First-principles data

BiSbSSe2 (Cm) by optB86b-vdW -> calculated band gap 0.4 eV
Zr2TaGe6 (No. 21) by vdW-DF3-opt1 -> calculated band gap 0.0 eV
IrBa2O4 (No. 139) by HSE06 hybrid DFT -> calculated band gap 0.0 eV [experiment: IrBa2O4 (I4/mmm): band gap 0.11 eV (film, 295 K, optical absorption edge)]
AlGa4P4Sb (No. 44) by DFT (PBEsol) -> calculated band gap 0.6 eV
cooperite (platinum(II) sulfide), -1.5% (100) biaxial strain by r2SCAN+SOC -> calculated band gap 0.7 eV [experiment: PtS (tetragonal, B17, P42/mmc): band gap 0.64 eV (polycrystal, thermal gap, p-type)]
AgBa2 (No. 166) by HSE06 hybrid DFT -> calculated band gap 0.0 eV
Ta3S2 (No. 139) by rev-vdW-DF2 -> calculated band gap 0.0 eV
AgCNTe (No. 58) by mTASK -> calculated band gap 2.8 eV
strontium peroxide (SrO2) (No. 63) by DFT (PBEsol) -> calculated band gap 2.6 eV
Ta3Cr2 (I4/mmm), on the lattice of Ta3Mo2 by HLE17 -> calculated band gap 0.0 eV
Zn3Au3Mg2 (No. 38), lattice parameters set to Mg2Ir3Zn3 values by vdW-DF2 -> calculated band gap 0.0 eV
strontium orthogermanate (Sr2GeO4) (No. 11), under 2 GPa pressure by HSE06 hybrid DFT -> calculated band gap 5.5 eV
MgBaTeSe (No. 6) by DFT-LDA -> calculated band gap 1.5 eV
Sn5Se4Te (I4/mmm), on the lattice of Pb5Se4Te by r2SCAN meta-GGA -> calculated band gap 0.0 eV [experiment: unstrained SnSe0.8Te0.2 (alloy, Pnma): optical gap 0.6 eV (298 K, Te content approximately 20%, near solubility limit)]
TiTlCsF6 (No. 149), lattice parameters set to CsTlZrF6 values by HSE06 hybrid DFT -> calculated band gap 5.7 eV
WTi4 (No. 166) by HSE06 hybrid DFT -> calculated band gap 0.0 eV
Zn2Mg2SeTe3 (No. 8) by r2SCAN+D3(BJ)-ATM -> calculated band gap 1.8 eV
Ru2YGeSi (No. 107), +3% (001) biaxial strain by HSE06 hybrid DFT -> calculated band gap 0.0 eV
ordered Sn0.1Si0.9 (No. 82), lattice parameters set to GeSi9 values by GFN1-xTB (tight binding) -> calculated band gap 0.4 eV
CuRu2NbMo2 (No. 99) by HSE06 hybrid DFT -> calculated band gap 0.0 eV
Ni2CuFe3Ge2 (No. 69) by HSE06 hybrid DFT -> calculated band gap 0.0 eV
GaInTe3 (No. 11) by HISS -> calculated band gap 0.5 eV
AlCo2Hf (No. 139) by HSE06 hybrid DFT -> calculated band gap 0.0 eV
PtSn3S4Se2Te2 (No. 1) by HSE06+D3(BJ) -> calculated band gap 1.0 eV
ThLi2Cs2O4 (No. 12) by r2SCAN0 -> calculated band gap 6.0 eV
AlZnNi (No. 131), lattice parameters set to NiZnGa values by HSE06 hybrid DFT -> calculated band gap 0.0 eV
CuBiO4 (No. 65), +1% (001) biaxial strain by DFT (PBEsol) -> calculated band gap 0.0 eV
RbBiS2 (R-3m) by B3LYP -> calculated band gap 2.5 eV [experiment: band gap 1.36 eV (300 K, thermal gap)]
Au2ScYO6 (No. 10) by HSE06 hybrid DFT -> calculated band gap 1.7 eV
B4AsP3 (No. 215) by MS1 -> calculated band gap 1.7 eV
TlAuI3Br (No. 9) by HISS+SOC -> calculated band gap 1.2 eV
Bi3O4I (No. 123) by CAM-B3LYP -> calculated band gap 4.7 eV